Calculated properties

| Compound | Symmetry | Functional | Result | measured |
|---|---|---|---|---|
| marcasite-type FeSe2 | Pnnm | optB86b-vdW | G (polycrystalline average) 95.7 GPa; isotropic Young's modulus 229 GPa; polycrystalline Poisson's ratio ν 0.198; stiffness matrix element C11 226 GPa; stiffness matrix element C12 48.7 GPa; stiffness matrix element C13 90.7 GPa | - |
| tetragonal sodium borohydride | P4_2/nmc, #137 | DFT-r2SCAN | G (polycrystalline average) 12.8 GPa; isotropic Young's modulus 32.5 GPa; polycrystalline Poisson's ratio ν 0.266 | - |
| hexagonal rhenium diboride | - | HSEsol | G (polycrystalline average) 310 GPa; isotropic Young's modulus 731 GPa; polycrystalline Poisson's ratio ν 0.179; stiffness matrix element C11 716 GPa; stiffness matrix element C12 182 GPa; stiffness matrix element C13 133 GPa | shear modulus 276 GPa (polycrystal, 300 K, resonant ultrasound spectroscopy), Young's modulus 712 GPa (polycrystal, nanoindentation), Poisson's ratio 0.163 (polycrystal, 300 K, resonant ultrasound spectroscopy), C11 674 GPa (hexagonal ReB2 type, 295 K, resonant ultrasound spectroscopy), C12 192 GPa (hexagonal ReB2 type, 295 K, resonant ultrasound spectroscopy), C13 185 GPa (295 K, resonant ultrasound spectroscopy) |
| cubic Ca4Al6WO16 | I-43m, #217 | RPBE | G (polycrystalline average) 34.8 GPa; isotropic Young's modulus 90.6 GPa; polycrystalline Poisson's ratio ν 0.303; stiffness matrix element C11 103 GPa; stiffness matrix element C12 63.5 GPa; stiffness matrix element C13 63.5 GPa | - |